Calculated properties

According to hybrid DFT (HSE06), a (10-14)-oriented MnZrB2O6 surface (R-3, No. 148) (terminated by O over O and MnZrB2O2, from the bulk band edges) has an electron affinity χ of 2.50 eV.
At the hybrid DFT (HSE06) level, a (116)-oriented In2CuPSe2 surface (I-4m2, No. 119) (terminated by Se over CuIn2P, from the bulk band edges) shows an electron affinity χ of 4.60 eV.
At the hybrid DFT (HSE06) level, a (20-1)-oriented monoclinic ScBiO3 surface (terminated by a half-occupied layer of Sc over Bi, from the bulk band edges) shows an electron affinity χ of 1.56 eV.
According to DFT (r2SCAN), the (110) surface of stannite CuZn2GaSe4 (I-42m) (ending in CuGaSe2 over Zn2Se2, from the bulk band edges) has an electron affinity χ of 4.25 eV.
At the hybrid DFT (HSE06) level, the (001) surface of AuSb2F12 (P-1) (ending in F over F and SbF, from the bulk band edges) shows an electron affinity χ of 7.45 eV.
According to hybrid DFT (HSE06), a (01-12)-oriented ZrPdF6 surface (R-3, No. 148) (terminated by F over 2 F, from the bulk band edges) has an electron affinity χ of 5.16 eV.
At the hybrid DFT (HSE06) level, a (110)-oriented Ga2ZnGeN4 surface (I-42m, No. 121) (terminated by N over 2 Ga, from the bulk band edges) shows an electron affinity χ of 3.66 eV.
According to DFT (r2SCAN), a (010)-oriented Rb2LiLaB2O6 surface (P21/c, No. 14) (terminated by 2 O over B, from the bulk band edges) has an electron affinity χ of 0.80 eV.
According to hybrid DFT (HSE06), a (001)-oriented Hg2GeSiP4 surface (I-4, No. 82) (terminated by a half-occupied layer of P over HgSi, from the bulk band edges) has an electron affinity χ of 4.23 eV.
According to r2SCAN+U, a (100)-oriented CoBaP2O7 surface (P-1, No. 2) (terminated by O over O and BaCoO, from the bulk band edges) has an electron affinity χ of 2.89 eV.
At the DFT (r2SCAN) level, a (20-1)-oriented CsTh2P3O12 surface (C2/c, No. 15) (terminated by O over O and O, from the bulk band edges) shows an electron affinity χ of 1.97 eV.
At the DFT (r2SCAN) level, a (10-11)-oriented MgCaBaF6 surface (P-31c, No. 163) (terminated by F over F and Mg, from the bulk band edges) shows an electron affinity χ of 1.18 eV.
At the hybrid DFT (HSE06) level, a (01-11)-oriented α-Zr2N2S surface (terminated by N over Zr, from the bulk band edges) shows an electron affinity χ of 4.04 eV.
At the hybrid DFT (HSE06) level, a (010)-oriented GaO surface (Imm2, No. 44) (terminated by Ga over 2 O, from the bulk band edges) shows an electron affinity χ of 3.83 eV.
According to r2SCAN+rVV10, the (010) surface of RbFeS2 (Immm) (ending in S over Rb2Fe2S2, from the bulk band edges) has an electron affinity χ of 3.85 eV.
According to hybrid DFT (HSE06), the (10-11) surface of ZnB9N (R-3m) (ending in 3 B over B, from the bulk band edges) has an electron affinity χ of 3.49 eV.
According to hybrid DFT (HSE06), the (110) surface of Ca2V2O7 (C2/m) (ending in 2 O over Ca, from the bulk band edges) has an electron affinity χ of 3.15 eV.
According to hybrid DFT (HSE06), a (110)-oriented AgCsO surface (I4/mmm, No. 139) (terminated by 2 Cs over AgO2, from the bulk band edges) has an electron affinity χ of 0.96 eV.
At the hybrid DFT (HSE06) level, a (110)-oriented Cr4FeCuS8 surface (F-43m, No. 216) (terminated by a half-occupied layer of Cr2S4 over CuFeCr2S4, from the bulk band edges) shows an electron affinity χ of 5.06 eV.
According to hybrid DFT (HSE06), a (010)-oriented UBaSi2O8 surface (Cmcm, No. 63) (terminated by O over Ba, from the bulk band edges) has an electron affinity χ of 3.12 eV.
At the hybrid DFT (HSE06) level, a (010)-oriented NbTaO5 surface (Cc, No. 9) (terminated by 2 O over O, from the bulk band edges) shows an electron affinity χ of 4.07 eV.
At the DFT (r2SCAN) level, a (101)-oriented ZrS surface (I41md, No. 109) (terminated by a half-occupied layer of S over S and Zr, from the bulk band edges) shows an electron affinity χ of 4.56 eV.
According to DFT (r2SCAN), a (110)-oriented Lu2O3 surface (Ia-3, No. 206) (terminated by Lu4O6 over O, from the bulk band edges) has an electron affinity χ of 0.91 eV. Experiment gives Lu2O3 (Ia-3) an electron affinity of 2 eV.
According to DFT (r2SCAN), a (100)-oriented cubic TiSrO3 surface (Pm-3m, No. 221) (terminated by TiO2 over SrO, from the bulk band edges) has an electron affinity χ of 4.26 eV. When TiSrO3 (perovskite, Pm-3m) is measured, the electron affinity is 4.1 eV (single crystal).